First-principles data

According to r2SCAN, Nb<sub>4</sub>Mo<sub>3</sub>Pt (Pmmm, #47) has a crystal density of 10.63 g/cm^3, an average nearest-neighbour interatomic distance of 2.749 Å, an a of 3.260 Å, a unit-cell edge length b of 4.555 Å, a lattice constant c of 8.992 Å and a mean bond length between the Pt site and its 8 nearest neighbours of 2.810 Å.

According to PBEsol, SrCa<sub>2</sub>Ga<sub>4</sub> (Immm, #71) (+3.6% biaxial strain in the (001) plane) has a cell volume per atom of 27 Å^3/atom.

According to HSE06, InSiTe<sub>3</sub> (C2/m, #12) has a calculated min. direct gap of 1.196 eV.

At the r2SCAN level, Sn6SiS8 (F-43m) (remark: doubtful: it includes the strain energy of another functional's geometry) shows an enthalpy of formation of -0.5 eV atom⁻¹.

According to r2SCAN+SOC, Ge6MoSi2Ti2W (C2) has a cell volume per atom of 15 Å^3/atom.

At the LDA level, Pd<sub>2</sub>InF<sub>8</sub> (C2/m, #12) (+1% uniaxial strain along [010]) shows a calculated VBM–CBM gap of 0.0 eV.

According to PBEsol, TaAgAl (P4/nmm, #129) has an enthalpy of formation of -0.1 eV atom⁻¹.

According to MACE-MPA-0+D3(BJ) (machine-learned potential), Rb4I3BrF4 (Amm2) (+1.5% uniaxial strain along [001]) has an E<sub>strain</sub> of 1.057 meV/atom and a σ<sub>uniaxial</sub> (tensile > 0) of 0.614 GPa.

According to PET-OMat-S (machine-learned potential), In<sub>5</sub>P<sub>2</sub>N<sub>2</sub>Sb (Cm, #8) has an incompressibility of 67 GPa.

At the HSE06 level, CaIrN (P4<sub>2</sub>/mmc, #131) (remark: doubtful: it relaxed to a cell whose proportions differ from the given one's by over 8%) shows a cell volume per atom of 17 Å^3/atom.

According to PBEsol, MgAg<sub>2</sub>SnS<sub>4</sub> (P-42m, #111) has an elastic constant C<sub>13</sub> of 54.63 GPa, an elastic constant C<sub>33</sub> of 74.58 GPa, an elastic constant C<sub>44</sub> of 22.15 GPa, a ν<sub>VRH</sub> of 0.382, a speed of sound (longitudinal, polycrystalline) of 4.337 km s⁻¹ and an isotropic aggregate V<sub>S</sub> of 1.893 km s⁻¹.

According to PET-OMAD-S (machine-learned potential), YLu3Zr2P6 (Amm2) (-1.5% biaxial strain in the (010) plane) (remark: without LO-TO splitting) has a maximum zone-center phonon frequency (no LO-TO splitting) of 367 cm⁻¹.

At the PBEsol level, NaCl-type BaO (at 8 GPa) shows a cell volume per atom of 19 Å^3/atom.

At the HSE06 level, SnSi<sub>2</sub>Ge<sub>2</sub> (Cm, #8) shows a cell volume per atom of 24 Å^3/atom.

According to PBEsol on HSE06 bands+SOC, chalcopyrite ZnSiP<sub>2</sub> (remark: doubtful) has a directionally averaged hole mobility at 300 K of 367.7 cm²/(V s), a hole mobility in the ab plane at 300 K of 339.3 cm²/(V s), a c-axis hole mobility at 300 K of 424.7 cm²/(V s), a ⟨μ<sub>h</sub>⟩ in the strained plane (300 K) of 339.3 cm²/(V s) and an out-of-plane hole mobility at 300 K (normal to the strain plane) of 424.7 cm²/(V s). In experiments on it, the hole mobility is 25 cm²/(V s) (295 K).

At the SOGGA11 level, Hf<sub>3</sub>GeO<sub>8</sub> (P-43m, #215) shows a calculated VBM–CBM gap of 4.7 eV.

At the SevenNet-0 (machine-learned potential) level, RuRh<sub>3</sub>Sn<sub>8</sub> (P422, #89) shows an incompressibility of 104 GPa.

According to HSE06, Ga<sub>2</sub>Al<sub>4</sub>PNAs<sub>4</sub> (Cm, #8) has a minimum first-shell coordination distance d<sub>min</sub> of Al of 1.929 Å and a distance from Al to its farthest first-shell neighbor of 2.418 Å.

According to r2SCAN, Pt8SnGe (C2/m) has a cell volume per atom of 17 Å^3/atom.

According to PBEsol, Rb2MgI4 (I4/mmm) has a softest optical mode frequency at q = 0 (negative if unstable) of 21.34 cm⁻¹, a mean high-frequency relative permittivity of 3.443, a directionally averaged long-wavelength refractive index of 1.856 and a signed birefringence (n<sub>ε</sub> − n<sub>ω</sub>) of -0.035.

According to r2SCAN, Hf<sub>2</sub>PbSiO<sub>8</sub> (Cmm2, #35) has an orientationally averaged effective hole mass (harmonic average) of 2.027 mₑ.

At the HSE06+D3(BJ) level, GaSCl (R3m) (on the lattice of AlSCl) shows a calculated min. direct gap of 4.032 eV.

According to PBEsol, body-centered cubic W has an EPC constant λ of 0.299 and an average distance an electron travels between collisions at 300 K of 17.29 nm. As measured, it has an electron–phonon coupling constant of 0.28 (bulk value).

According to HSE06, HfZr<sub>5</sub>Rh<sub>4</sub>Cu<sub>2</sub> (I4mm, #107) (+4.5% biaxial strain in the (110) plane) has a cell volume per atom of 18 Å^3/atom.

At the r2SCAN level, Zr2TiHfN4 (P3m1) shows an electronic DOS in a window of about ±0.2 eV centered on the Fermi energy of 0.284 states/eV per atom.

According to r2SCAN, K<sub>2</sub>PbSnP<sub>2</sub> (P3m1, #156) has an enthalpy of formation of -0.4 eV atom⁻¹.

According to PBEsol, MnRh<sub>2</sub>Al<sub>3</sub> (P4/mmm, #123) (on the lattice of MnCo2Al3) has an average nearest-neighbour interatomic distance of 2.460 Å and a mean bond length between the Rh site and its 8 nearest neighbours of 2.492 Å.

According to SevenNet-l3i5 (machine-learned potential), NbWMo<sub>4</sub> (Cmm2, #35) has an incompressibility of 255 GPa.

According to r2SCAN, Sc<sub>4</sub>HfZrCo<sub>6</sub> (I4/mmm, #139) has a crystal density of 7.054 g/cm^3, an average nearest-neighbour interatomic distance of 2.712 Å, an a of 4.465 Å, a lattice constant c of 18.97 Å, an average distance from Zr to its 8 nearest neighbors of 2.705 Å and an average distance from Hf to its 8 nearest neighbors of 2.705 Å.

According to PET-OMat-S (machine-learned potential), Y<sub>2</sub>Rh<sub>2</sub>In (Immm, #71) has an incompressibility of 98 GPa.

At the PBEsol level, AlN (P42/mnm) (+3% uniaxial strain along [110]) shows a calculated VBM–CBM gap of 3.6 eV. Experiment gives unstrained AlN (P63mc) a band gap of 6.1 eV (direct).

At the optB88-vdW level, Na<sub>2</sub>LiSb (F-43m, #216) shows an average electron effective mass of 0.27 mₑ.